With PBE+U, we obtain for K2Nb4Cr2O13 (space group C2/m, No. 12) a volume of 15.0 Å³/atom.
With DFT (LDA), we obtain for K2NiAs2 (space group Cmcm) (remark: doubtful: the gap is so narrow that the bands may be crossed or inverted) a computed band gap of 0.06 eV.
With DFT-PBE, we obtain for W2MoGeSi5 (space group Cm) (-2% uniaxial strain along [010]) a volume of 13.7 Å³/atom.
Calculations on GaPbTe (space group R-3m, No. 166) with DFT (LDA) (remark: without LO-TO splitting) yield a highest zone-center phonon frequency of 219 cm-1.
With PET-OMat-S (machine-learned potential), we obtain for PdNi3Ge4 (space group Pm, No. 6) a bulk modulus of 129 GPa.
With DFT-PBEsol, we obtain for ZrPt3Si4 (space group Pm, No. 6) (under biaxial strain of +1.5% in the (001) plane) a longest distance from Pt to its first shell of neighbours of 3.055 Å and a strain normal to the (001) plane of -1.938 %.
With PW91, we obtain for Mo6C5 (space group C2/m, No. 12) (under biaxial strain of +1.6% in the (001) plane) a density of states within about 0.4 eV of the Fermi level of 0.609 states/eV per atom.
Calculations on BeGeAs2 (space group P3m1, No. 156) with DFT-PBEsol yield a lattice constant a of 3.803 Å, a lattice constant c of 6.280 Å, a density of 4.887 g/cm³ and a mean distance to the nearest neighbour of 2.299 Å.
With DFT-PBEsol, we obtain for Pb2CoMgO4 (space group P4/mmm, No. 123) a density of states within about 0.2 eV of the Fermi level of 0.418 states/eV per atom, a spin polarisation near the Fermi level of -25.73 % and a largest spin moment on one atom of 0.592 μB.
With MACE-MPA-0 (machine-learned potential), we obtain for InLuO3 (space group P3m1) a volume of 12.8 Å³/atom.
With PET-OMAD-S (machine-learned potential), we obtain for LuZn3PAs2 (space group P-6m2) (-0.5% uniaxial strain along [0001]) an energy relative to the unstrained cell of 0.289 meV/atom and a uniaxial stress, positive in tension of -0.781 GPa.
Calculations on SrMn2O4 (space group C2/c, No. 15) (+1.5% strain applied along the [100] axis) with DFT-PBE yield a volume of 12.8 Å³/atom.
Calculations on TlGaOSe (space group Pmm2, No. 25) with PW91 (remark: doubtful: it includes the strain energy of another functional's geometry) yield a formation energy of -0.86 eV/atom.
With r2SCAN+D3(BJ), we obtain for zinc-blende CdS (space group F-43m, No. 216) a volume of 25.0 Å³/atom. In experiments on CdS (F-43m), the volume is 24.81 Å³/atom (diffraction).
Calculations on Mg2PbSbBr3 (space group P4/mmm) (at 2 GPa) with DFT (LDA) yield a change in volume of -4.359 %.
With RPBE, we obtain for HgB2CGe (space group Pmn21, No. 31) a density of states within about 0.2 eV of the Fermi level of 0.231 states/eV per atom.
Calculations on MoSeS (space group P-6m2, No. 187) (under biaxial strain of +0.75% in the (0001) plane) with PBE+D3(BJ) yield a mean electron effective mass of 0.69 m_e.
Calculations on WMoSe4 (space group P21/m, No. 11) (-2.4% strain applied along the [100] axis) with DFT (LDA) yield a computed band gap of 0.00 eV. In the lab, Mo0.5W0.5Se2 (monolayer, P63/mmc) shows an optical gap of 1.57 eV (monolayer, 300 K, photoluminescence).
With DFT-PBEsol, we obtain for EuGaO3 (space group C2/m, No. 12) (+0.8% strain applied along the [100] axis) a density of states within about 0.2 eV of the Fermi level of 0.878 states/eV per atom, a spin polarisation near the Fermi level of 100 %, a largest spin moment on one atom of 5.968 μB, an energy relative to the unstrained cell of 0.316 meV/atom and a uniaxial stress, positive in tension of 0.954 GPa.
Calculations on a 2D sheet of RuNiCl6 (strained -0.5% along both in-plane axes) with DFT-PBEsol (remark: without LO-TO splitting) yield a highest zone-center phonon frequency of 333 cm-1.
Calculations on SiC (space group P63/mmc, No. 194) (-2% strain applied along the [11-20] axis) with non-SCC DFTB (tight binding) yield a volume of 11.4 Å³/atom. In the lab, unstrained SiC (R3m) shows a volume of 10.33 Å³/atom (diffraction).
Calculations on MgAl3B8 (space group Pmmm, No. 47) with DFT-r2SCAN yield a volume of 8.6 Å³/atom.
Calculations on MgBeO2 (space group P3m1, No. 156) (+1.5% [1-100] uniaxial strain, lateral dimensions fixed) with DFT-PBEsol yield a static dielectric constant of 11.7.
With PET-OMAD-S (machine-learned potential), we obtain for B2 NiAl (space group Pm-3m) (+2% uniaxial strain along [111]) (remark: without LO-TO splitting) a highest zone-center phonon frequency of 301 cm-1.
Calculations on a 2D sheet of WS2 (+1.5% uniaxial strain along the shortest lattice vector) with Stillinger-Weber (force field) yield a lowest optical phonon at the zone centre (negative if imaginary) of 276.0 cm⁻¹.
Calculations on TiNbAl6 (space group C2/m, No. 12) with PET-MAD-S 1.6 (machine-learned potential) yield a volume of 15.7 Å³/atom.
With PW91, we obtain for BAlP2 (space group P3m1) a computed smallest direct gap of 1.213 eV.
With DFT-PBEsol, we obtain for Ga2BAl3N6 (space group P31m, No. 157) (under biaxial strain of +1% in the (0001) plane) a hole mass (harmonic mean over directions) of 0.583 m_e, an energy relative to the unstrained cell of 2.852 meV/atom and a mean in-plane stress, positive in tension of 4.769 GPa.
Calculations on TiMoN2 (space group P-3m1, No. 164) (+1.5% (0001) biaxial strain, out-of-plane dimension fixed) with DFT-r2SCAN yield a mean Fermi velocity of 3.373 10⁵ m/s, an energy relative to the unstrained cell of 9.154 meV/atom and a mean in-plane stress, positive in tension of 10.14 GPa.
Calculations on Sn3STe2 (space group P-3m1, No. 164) (lattice parameters set to Pb3STe2 values) with DFT-PBEsol yield a computed band gap of 0.00 eV.
Calculations on rock-salt HfC (under biaxial strain of -1% in the (001) plane) with DFT-PBEsol yield a density of states within about 0.2 eV of the Fermi level of 0.143 states/eV per atom, an energy relative to the unstrained cell of 4.885 meV/atom and a mean in-plane stress, positive in tension of -6.519 GPa.
With AM05, we obtain for Pt2Ga3 (space group P-3m1, No. 164) a formation energy of -0.60 eV/atom.